## ordered Hf<sub>0.5</sub>Zr<sub>0.5</sub>B (Amm2)
TASK results
density of electronic states g(E) within roughly 0.2 eV on either side of the Fermi level: 0.485 states/eV per atom
average v<sub>F</sub>: 4.612 10⁵ m/s

## NbRh (P2/m), at 3 GPa
DFT (r2SCAN) results
a-axis lattice constant: 4.845 Å
lattice parameter b: 2.827 Å
length of lattice vector c: 6.991 Å
calculated density: 10.50 g/cc
average nearest-neighbor distance: 2.730 Å
shortest Rh–neighbor distance in the first coordination shell: 2.722 Å

## PtSnO (P3m1)
rVV10 results
density of electronic states g(E) within roughly 0.2 eV on either side of the Fermi level: 0.369 states/eV per atom
average v<sub>F</sub>: 3.564 10⁵ m/s

## CsCaP (P4/nmm)
DFT (LDA) results
lowest ω<sub>opt</sub>(Γ) (< 0 if imaginary): 50.38 cm-1
⟨ε<sub>∞</sub>⟩: 6.278
long-wavelength index of refraction (isotropic average): 2.506
birefringence Δn (n<sub>e</sub> − n<sub>o</sub>): 0.015

## Ni2SiO4 (Fd-3m), +1.5% biaxial strain in the (111) plane
DFT-PBEsol results
net magnetic moment μ: 0.57 Bohr magnetons per atom

## Hf2NbC2N (I4mm)
EV93 results
density of electronic states g(E) within roughly 0.2 eV on either side of the Fermi level: 0.279 states/eV per atom
intraband plasma frequency ω<sub>p</sub> (isotropic average): 5.834 eV
ħω_p,ab: 6.554 eV
c-axis unscreened plasma energy: 4.025 eV
directionally averaged resistivity–mean free path product: 10.85 10⁻¹⁶ Ω m²
basal-plane resistivity scaling figure of merit (ρ<sub>0λ</sub>): 8.959 10⁻¹⁶ Ω m²

## ordered GaP<sub>0.75</sub>As<sub>0.25</sub> (Pmm2)
PET-OMat-S (machine-learned potential) results
lowest ω<sub>opt</sub>(Γ) (< 0 if imaginary): 78.56 cm-1
direction-averaged lattice contribution to the thermal conductivity at room temperature: 37.35 W/m·K
average κ<sub>L</sub> at room temperature (isotopically pure): 38.62 W/m·K

## ordered InAs<sub>0.2</sub>Sb<sub>0.8</sub> (Cm)
DFT-PBEsol results
lowest ω<sub>opt</sub>(Γ) (< 0 if imaginary): 36.11 cm-1

## Pb<sub>6</sub>STe<sub>5</sub> (C2/m)
DFT (r2SCAN) results
remark: doubtful: it includes the strain energy of another functional's geometry
ΔE<sub>f</sub>: -0.51 eV atom⁻¹

## matlockite PbFCl
DFT-PBEsol results
volume: 19.8 Å³/atom
experiment: volume 20.40 Å³/atom (diffraction)

## Cd3Hg2Te5 (R3m)
DFT (r2SCAN) results
remark: doubtful: the gap is so narrow that the bands may be inverted
hole effective mass m<sub>h</sub>* harmonically averaged over directions: 0.080 m_e

## Cu<sub>2</sub>SiSe<sub>3</sub> (Imm2), at 0.5 GPa
DFT-PBEsol results
volume: 20.2 Å³/atom